Computed values

Formula; Space group; System; experiment; Method; Remark; Result
a-InZnO (In:Zn = 5:1); -; In atom (bonded to 6 O at 2.06 to 2.45 Å), defect-free, quenched sample 5; -; LAK on r2SCAN geometries; "such values missed their lab check, which had only other elements; a learned potential made the glass"; ¹¹⁵In quadrupole coupling C_Q (eQV_zz/h) 313 MHz
m-HfO2(-111) fluorinated to 18.3 F atoms/nm²; -; one impact of a neutral 25 eV Kr atom, incident along the normal, on a line that passes 1.14 Å from F 1.0 Å above the top and 1.30 Å from Hf 0.5 Å below the top, slab at 0 K; -; r2SCAN molecular dynamics; "the total energy wasn't well conserved; one trajectory, not a mean"; "E_kin of the remaining atoms at the final time step (317 fs) 7.41 eV; potential energy change at the end of the simulation (317 fs) 8.16 eV; energy transferred to the surrounding solid, modelled by damping, over the full 317 fs trajectory 6.60 eV"
amorphous In-Ga-Zn oxide (In:Ga:Zn = 5:1:6); -; "O atom (bonded to 2 In and 1 Zn; to 3 In and 1 Zn without the defect; 3.10 Å from the defect) at an O vacancy with one H 2.0 Å away (charge -1; as H on metal; the missing O was bonded to 1 In, 1 Ga and 1 Zn; the metals nearest to the vacant site are Zn at 1.6 Å, Ga at 1.7 Å, In at 2.3 Å, Zn at 3.4 Å and In at 3.4 Å)"; -; LAK on r2SCAN geometries; "such values missed their lab check; a learned potential made the glass; it may ionize in a larger cell; metals trap two of the electrons, and in HSE06 such forms are almost never as stable as charge +1"; C_Q(¹⁷O) 3.74 MHz
bare tetragonal W2N(001), of the β-Mo2N type; -; ordered monolayer of the amine C4H11N (R-NH2 → RNH2*, R = butyl), 5.46 molecules per nm², 1 per cell; -; rev-vdW-DF2; -; "number of gauche defects in the tails 0 per cell; average number of bonds anchoring the adsorbate to the surface 1 per molecule; distance from the adsorbed molecule's N to the surface W it is bonded to 2.26 Å"
alpha-Al2O3; -; complex formed by a Cu interstitial and Al-site Zn (Cu_{i}–Zn_{Al}), charge 0, atom: Zn with 6 O at 1.89 to 2.33 Å, part of the defect; -; r2SCAN ΔSCF; such values missed their lab check, which had only other elements; "Zn 2p XPS chemical shift vs. Zn on the Al site (q = -1) 0.83 eV; Zn 2p BE shift due to initial-state effects, relative to the Zn-on-Al defect at q = -1 0.98 eV; final-state component of the Zn 2p CLS (vs. Zn_Al with q = -1) -0.15 eV"
bilayer of α-In2Se3-type Al2Te3 (fourfold side up) on α-In2Se3-type Al2Te3 (fourfold side down) in AbBcA AbCcA stacking; -; sites lettered from the bottom, anions in capitals; -; r2SCAN+rVV10; not checked against measurements; "ΔE vs. AbBcA BcAaB stacking 90.33 meV per unit cell; van der Waals gap (distance between facing atomic planes) 4.304 Å"
rutile TiO2; -; Ti-site vanadium, net spin 1 μB at charge 0 and 2 μB at charge -1; -; DD-r2SCAN + one-dimensional multiphonon theory with HSE06 coupling; "depends on the cell's size; from an extrapolated curve; such values missed their lab check badly, and real capture can be far faster"; electron capture cross section by direct multiphonon emission at 300 K for the defect in charge state 0 6.8e-16 cm²
thermal ALD of Ni on Ni(111) from Ni(EtCp)2, then O2, then NH3; -; doses: 10 Pa for 2 s then 100 Pa for 10 s then 100 Pa for 10 s, with 5 s purges; -; a mean-field microkinetic model on optB88-vdW//rev-vdW-DF2 (worse than guessing on published processes); "this model missed its lab check; the model has no sink for the precursor's carbon, so any that stays limits growth; saturation is unsure, as dense layers rebuild the surface; self-limited growth"; "net Ni atom uptake per ALD cycle at 200 °C 1.9 atoms/nm²; net Ni atom uptake per ALD cycle at 300 °C 2.0 atoms/nm²; net Ni atom uptake per ALD cycle at 400 °C 2.1 atoms/nm²"
AlLuSi; Cmcm, No. 63; -; a = 3.961, b = 10.047, c = 5.61 Å (295 K, XRD, on the paper's own axes); GGA-PBEsol; -; "a 3.942 Å; unit cell dimension b 9.881 Å; c-axis lattice parameter 5.5557 Å"
pristine MgO (100) facet; -; "Si atom (in Cl3Si; bonded to 3 Cl, and to O of the surface) of the adsorbed product of the step Si2Cl6 → SiCl3* + SiCl3* (SiCl3 = trichlorosilyl), coverage 0.71 per nm²"; -; r2SCAN+rVV10; the product may have lower forms; "minimum bond distance r_min(Si–Cl) 2.03 Å; Si-Cl bond length (max) 2.07 Å; Si–O(surf) bond length 1.62 Å; z coordinate relative to the highest non-hydrogen atom of the slab without adsorbate 2.3 Å"
interfacial fluorine interstitial in coincidence-matched CoSi2(111)/Ru(0001) with the CoSi2 slab terminated by Si; -; one solute atom per 0.86 nm², matched at 7:13 surface cells, rotated by 5.2°, Ru strained by 2% and 2%; -; RPBE; "the same calculation in r2SCAN missed its lab check; an idealized interface, with no sites tried inside the Ru; the conductor would break within itself first"; Rice-Wang change in work of separation per solute atom, solute on the CoSi2 fracture surface (negative if embrittling) -2.69 eV
gaseous ZnEt2; -; name: diethylzinc (DEZ); -; G0W0@ωB97X-D3(BJ)//ωB97X-D3(BJ); not checked against measurements; "binding energy of occupied level 2, counted from the highest, with levels of like energy grouped 10.7 eV; binding energy of occupied level 3, counted from the highest, with levels of like energy grouped 12.1 eV; binding energy of occupied level 4, counted from the highest, with levels of like energy grouped 12.2 eV; binding energy of occupied level 5, counted from the highest, with levels of like energy grouped 12.5 eV; binding energy of occupied level 6, counted from the highest, with levels of like energy grouped 12.7 eV; binding energy of occupied level 7, counted from the highest, with levels of like energy grouped 14.2 eV"
quartz (SiO2); P3221, No. 154; K interstitial (K_{i}), charge 0, spin 1/2, about C1 symmetry, nucleus: O with 2 Si at 1.59 to 1.72 Å and 1 K at 2.46 Å, 1.72 Å from the atom with the most spin; -; r2SCAN on HSE06 geometries; this charge is never the stable one; "¹⁷O C_Q -5.67 MHz; N↑ − N↓ in the atom's Voronoi cell 0.020 electrons"
(2×1)-reconstructed Si(100) surface with each dimer atom capped by a single H; -; etch step H2O2(g) → H2O (near the surface, with no covalent bond to it) + O (on the site's neighbour Si and the site's own Si), with the surface's Si-Si (the named bond) parted (the first reaction of H2O2 near the Si-Si back bond of (*Si)2(*SiH)Si(OH)), 1.18 nm² cell; -; transition-state theory on r2SCAN+rVV10; "this method missed its lab check on barriers; a lower path may exist; another bond may react more easily"; "log10 of the rate of passage through the TS in s⁻¹ per free site from the gas-phase reactant at 1 Torr and 25 °C -2.9; log10 of the rate of passage through the TS in s⁻¹ per free site from the gas-phase reactant at 1 Torr and 250 °C -1.0; log10 of the rate of passage through the TS in s⁻¹ per free site from the gas-phase reactant at 1 Torr and 600 °C 0.2; log10 of the forward rate constant (s⁻¹) at 25 °C, starting from the adsorbed reactant 0.3; log10 of the forward rate constant (s⁻¹) at 250 °C, starting from the adsorbed reactant 5.5; log10 of the forward rate constant (s⁻¹) at 600 °C, starting from the adsorbed reactant 8.3"
substrate-free film of 7 cation layers cut parallel to (0001) from a wurtzite-type ZnO crystal (P63mc); -; 2×2 cell, with 2 × (OH⁻ added on the positive face and H⁺ added on the negative face), doped with 1 Ca for Zn per 36 Å² cell, dopants in the outermost cation layer at the polarization's negative face; -; PBEsol on r2SCAN+rVV10 geometries; the same calculation in r2SCAN+rVV10 missed its lab check; E_seg of Ca from mid-film, negative = favorable -0.146 eV per Ca
GaSb; -; Sb-site O (OSb), charge +1, atom: Ga with 1 O at 2.02 Å and 3 Sb at 2.67 to 2.75 Å, 2.0 Å from the defect; -; PBEsol ΔSCF on r2SCAN geometries; "such values missed their lab check, which had only other elements; one k-point can split like atoms by about 0.3 eV; less sure, as charge may have moved towards the hole"; binding-energy shift of the Ga 2p photoemission peak from its position in the defect-free material 0.50 eV
amorphous InGaZnO4 with a low mass density of 4.75 g cm⁻³; -; "Zn atom (neighbours O at 1.90 and 1.93 Å; nearest metal Zn at 2.74 Å; 2.34 Å from the defect) with the most spin in its sphere at an O vacancy holding one H (charge 0; as H on metal; the missing O was bonded to 1 In and 3 Zn; nearest metals Zn at 1.8 Å, Zn at 1.9 Å, In at 2.1 Å, Zn at 2.3 Å and Zn at 3.4 Å)"; -; LAK on r2SCAN geometries; "a learned potential made the glass; this form is never the stable one in HSE06"; "s contribution to the local spin moment in the PAW sphere 0.083 electrons; p contribution to the atom's net spin in its projector augmented-wave (PAW) sphere 0.066 electrons; d-orbital spin population in the atom's PAW sphere 0.012 electrons"
amorphous In-Zn oxide (In:Zn = 1:3); -; "Zn atom (bonded to 4 O; 2.67 Å from the defect) at an O vacancy with one H 3.2 Å away (charge -1; as H on metal; the missing O was bonded to 4 Zn; the metals nearest to the vacant site are Zn at 1.5 Å, Zn at 1.6 Å, Zn at 2.0 Å, Zn at 2.7 Å and Zn at 3.2 Å)"; -; r²SCAN; "not checked against measurements; a learned potential made the glass; it may ionize in a larger cell; metals trap two of the electrons, and in HSE06 such forms are almost never as stable as charge +1; without the cell's charged background, about 0.2 eV higher per unit of positive charge; with the core hole its sign may differ"; "initial-state Zn 1s core-level shift (CLS) from the mean Zn binding energy in the defect-free film 0.23 eV; initial-state chemical shift of the Zn 1s XPS binding energy from the same atom's defect-free value 0.17 eV"
4H-SiC; P63mc, No. 186; Cr interstitial (Cr_{i}), 4H polytype, charge +1, 1 unpaired electron, no free-carrier scattering, averaged over directions; -; r2SCAN + T-matrix and Boltzmann transport; "this method missed its lab check on dopants that give free carriers; the defect's scattering is probably a little low; leaves out scattering by the defect's spin or reorientation"; "number density of defects degrading the 300 K lattice thermal conductivity by 10% 7.4e+18 per cm³; number density of defects degrading the 300 K lattice thermal conductivity by 50% 1.1e+20 per cm³"
reactant complex of the gas-phase abstraction Sc(Me-amd)3 + CH3 → Sc(CH3NC(CH3)NCH2)(Me-amd)2 + CH4; -; "doublet; Me-amd: N,N'-dimethylacetamidinate"; -; PW6B95-D3(BJ)//ωB97X-D3(BJ); not checked against measurements; enthalpy relative to the separated reactants at 298 K -11.7 kJ/mol
Ge(100)-(2×1) with every dimer capped by one OH and one H, the OH groups aligned on one side of the row; -; "W atom (in F5W; bonded to 5 F, and to O of the surface) of the adsorbed product of the step O-H* + WF6 → O-WF5* + HF, coverage 0.78 per nm²"; -; HSE06 ΔSCF on r2SCAN+rVV10 geometries; "its lab check passed, but had no case like this; its calibration, in a metal, may not carry over; the product may have lower forms; less sure, as electrons probably drifted into a level that the hole pulls down; functionals disagree widely; less sure for a transition metal in a compound"; BE(W 4f7/2) relative to E_vac of the surface prior to adsorption (single-line experimental calibration) 41.27 eV
the transition state in the aqueous cleavage of the Si-H bond of SiH(CH3)2-H (a cluster model of hydrogen-rich SiC or SiCO) by HF2⁻; -; "3 further explicit waters, etchant at 1 mol/L, direct path with no adduct; at this point: Si-F forms, Si-H breaks and H transfer"; -; B3LYP-D4/C-PCM; -; "distance between the central Si and the leaving H 1.923 Å; imaginary frequency magnitude 473 1/cm; length of the partially formed Si-F bond 1.777 Å; angle between the forming bond and the leaving-group bond 170 °"
GaN; -; complex formed by N-site S and N-site F (SN–FN), charge +1; -; r²SCAN; -; "Bader effective charge of an individual N atom at a distance of 3.2 Å from the defect center -1.60 e; Bader effective charge of an individual N atom at a distance of 3.4 Å from the defect center -1.60 e; Bader effective charge of an individual Ga atom at a distance of 3.5 Å from the defect center 1.21 e; Bader effective charge of an individual N atom at a distance of 3.6 Å from the defect center -1.60 e; Bader effective charge of an individual Ga atom at a distance of 3.7 Å from the defect center 1.55 e; Bader effective charge of an individual N atom at a distance of 4.1 Å from the defect center -1.61 e"
bare CoSi2(111), ending in a Si-Co-Si trilayer; -; ordered monolayer of the phosphonic acid C6H7O3P (R-PO(OH)2 → RPO3H* + ½ H2, R = phenyl), 3.28 molecules per nm², 2 per cell; -; rev-vdW-DF2; not checked against measurements; surface work function prior to functionalisation 5.32 eV
amorphous In-Ga-Zn-O (In:Ga:Zn = 1:2:1); -; O atom (bonded to 1 In, 1 Ga and 2 Zn at 1.88 to 2.37 Å), defect-free, quenched sample 5; -; LAK on r2SCAN geometries; "such values missed their lab check; a learned potential made the glass"; C_Q(¹⁷O) -2.41 MHz
reaction Mo(CH2CHCH2)Cp(CO)* → Mo(CH2CHCH2)(Cp)* + CO* on Mo(321); -; -; -; harmonic transition-state theory on r2SCAN+rVV10//rev-vdW-DF2; "the same calculation in rev-vdW-DF2 missed its lab check on barriers; an adsorbate's ring lies on the surface, and has nearly left its metal; the barrier may be too low, as DFT didn't follow the whole path"; "log10 k_fwd (s⁻¹) at 200 °C 4.2; log10 k_fwd (s⁻¹) at 300 °C 5.8; log10 k_fwd (s⁻¹) at 400 °C 6.9"
O loss from adsorbed HCHO to give CH2* and O* on Ru(0001) after preadsorption of 1.9 C5H5 per nm²; -; 1.59 nm² cell; -; r2SCAN+rVV10//rev-vdW-DF2; not checked against measurements; surface reaction energy ΔE, each adsorbate in its own cell -1.06 eV
amorphous In-Ga-Zn-O (In:Ga:Zn = 2:3:1); -; "O atom (bonded to 1 In and 2 Ga; 3.25 Å from the defect) at an O vacancy holding one H (charge -1; as H on metal; the missing O was bonded to 2 In and 2 Ga; nearest metals Ga at 1.8 Å, In at 2.4 Å, Ga at 2.5 Å, In at 3.1 Å and In at 3.3 Å)"; -; r²SCAN; "not checked against measurements; a learned potential made the glass; it may ionize in a larger cell; metals trap two of the electrons, and in HSE06 such forms are almost never as stable as charge +1; without the cell's charged background, about 0.2 eV higher per unit of positive charge; with the core hole its sign may differ"; "initial-state O 1s core-level shift (CLS) from the mean O binding energy in the defect-free film 0.39 eV; initial-state chemical shift of the O 1s XPS binding energy from the same atom's defect-free value 0.20 eV"
CCCH(O)O* dissociation into HCOO* and C2* on Ir(100); -; -; -; harmonic transition-state theory on r2SCAN+rVV10//rev-vdW-DF2; the same calculation in rev-vdW-DF2 missed its lab check on barriers; "log10 k_fwd (s⁻¹) at 200 °C 9.7; log10 k_fwd (s⁻¹) at 300 °C 10.4; log10 k_fwd (s⁻¹) at 400 °C 10.9; log10 of the reverse rate coefficient in s⁻¹ per surface site at 300 °C, for unit coverages of the reacting species 3.0"
AlN(10-10) surface passivated with one fluorine atom on every top-layer aluminum and one hydrogen atom on every top-layer nitrogen; -; etch step *Al + *NH + HF(g) + H2O(g) → *Al-F + *NH-H + H2O(g) (HF splitting its H-F bond over Al and NH, with H2O as the proton's relay), 0.93 nm² cell; -; r2SCAN+rVV10; the saddle covers only a later part of the step; out-of-plane dipole change per cell at the transition state (relative to the surface before reaction, positive outwards) 0.42 e Å
crystalline GaP (F-43m) containing 6.25 Sn_Ga impurities per hundred Ga sites (1.5×10²¹ cm⁻³); -; periodic array of neutral dopants, at the undoped r2SCAN lattice, no spin-orbit coupling; -; LAK on r2SCAN geometries; not checked against measurements; "zone-folding-corrected Fermi velocity ratio v_F(doped)/v_F(undoped band) 0.98; unfolded-band spectral weight at k_F 85 %; projection of the band onto Sn atoms at the Fermi surface 14 %; projection of the pristine host band onto the atom the dopant replaces, at the Fermi surface 3.8 %"
ZrHfO4; Pc, No. 7; complex formed by Hf-site W and O-site C (WHf–CO), polar orthorhombic phase, Hf and Zr in alternate (001) planes, charge -1, spin 1/2, on the O site with 1 Hf and 2 Zr at a mean 2.11 Å, about C1 symmetry, nucleus: Zr with 6 O at 2.05 to 2.25 Å and 1 C at 2.22 Å, 3.17 Å from the atom with the most spin; -; PBEsol on HSE06 geometries; "hardly checked against measurements for such a metal; the isotropic part is numerically unsure by about 3 MHz; the isotropic part lacks core polarization"; isotropic component of the ⁹¹Zr hyperfine tensor 9.11 MHz